First-principles data

Compound  Symmetry  measured  Method  Remark  B_0 [GPa]
NbNi2Al  P63/mmc, No. 194  -  GGA-PBEsol  -  197
PtAuGa2  Pmc21, No. 26  -  GGA-PBEsol  -  133
WMo6  I4/mmm  -  GGA-PBEsol  -  286
Pd4AuCu  P4/mmm, No. 123  -  EAM (force field)  -  173
rhombohedral bismuth triiodide  -  bulk modulus 14 GPa (trigonal layered R-3, synchrotron XRD in diamond anvil cell)  PET-OMAD-S+D3(BJ) (machine-learned potential)  -  17
Hf4IrRh3As4  P-43m, No. 215  -  PET-OMat-S+D3(BJ) (machine-learned potential)  -  166
Zr3RuLi2  P4/mmm, No. 123  -  PET-OMAD-S (machine-learned potential)  -  79
Be2Ge2PSb3  C2  -  r²SCAN  -  65
GeTe  P21  GeTe (R3m): bulk modulus 35 GPa (synchrotron powder XRD in a diamond anvil cell)  MACE-MPA-0+D3(BJ) (machine-learned potential)  doubtful: this method may have relaxed the cell to another structure than the given one  26
La2AgAuSi2  C2/m  -  GGA-PBEsol  -  90
VCo4Al5  P4/mmm, No. 123  -  SevenNet-0 (machine-learned potential)  -  175
Ta5Mo  C2/m  -  EAM (force field)  -  201
AlB6N4P3  R3m  -  PET-OMat-S (machine-learned potential)  -  203
Yb4Ni8Sn3Pb  P4/mmm  -  PET-OMat-S (machine-learned potential)  -  96
Pd4Fe7PtCo4Ni4  I4mm, No. 107  -  PET-OMat-S (machine-learned potential)  -  168
Ni4InSn6  I-42m, No. 121  -  GGA-PBEsol  -  94
FeCo3Ga4  P4/mmm  -  HSE  doubtful  111
TiTa2NbC4  P4mm, No. 99  -  GGA-PBEsol  -  319
CdZnS2  I-42d  -  Stillinger-Weber (force field)  -  72
titanium digermanide  P21/m, No. 11  -  GGA-PBEsol  -  119
Ga7BIn4P8As4  Fmm2  -  PET-OMat-S (machine-learned potential)  -  67
Ti2CPb  C2/m, No. 12  -  HSE  -  127
Ta2VO6  C2/m, No. 12  -  GGA-PBEsol  -  119
MgTa2Se2S2  Pnnm  -  GGA-PBEsol  -  85
ZrNbN  P4/nmm, No. 129  -  GGA-PBEsol  -  215
Ta3NbNi2Si4  Cm  -  GGA-PBEsol  -  227
La2Y2LuP5  C2/m  -  MACE-MPA-0 (machine-learned potential)  -  80
In2Ga3P4As  Imm2, No. 44  -  PET-OMAD-S (machine-learned potential)  -  69
Pb2Si  Fm-3m, No. 225  -  GGA-PBEsol  -  47
GaAlO3  R3c, No. 161  -  MACE-MPA-0 (machine-learned potential)  -  219
NiPdGe  P-62m, No. 189  -  MACE-MPA-0 (machine-learned potential)  -  147
Hf3Pd5  P4/mmm  -  MACE-MPA-0 (machine-learned potential)  -  154